Calculated properties

compound & space group & case & method & remark & result & experiment \\
\hline
tetragonal Ag$_2$Bi$_2$ZrO$_4$Se$_2$ & I4/mmm, No. 139 & - & HSE06 & - & computed lowest direct bandgap 1.893 eV; optical transition energy (median) 5.015 eV & - \\
monoclinic ordered InGeTe$_{0.75}$S$_{0.25}$ & Pm, No. 6 & - & r2SCAN+rVV10 & doubtful: the gap is so narrow that the bands may be crossed or inverted & computed lowest direct bandgap 0.122 eV & - \\
orthorhombic BaSi$_2$ & Pnma, No. 62 & at p = 8 GPa & r²SCAN & - & computed lowest direct bandgap 0.771 eV & BaSi2 (Pnma): smallest direct gap = 1.39 eV (film, 500 nm, 295 K, direct absorption edge from photocurrent spectrum) \\
C12H14N4O6Zn & P-1 & at 1 GPa & SG4 & - & computed lowest direct bandgap 2.347 eV & - \\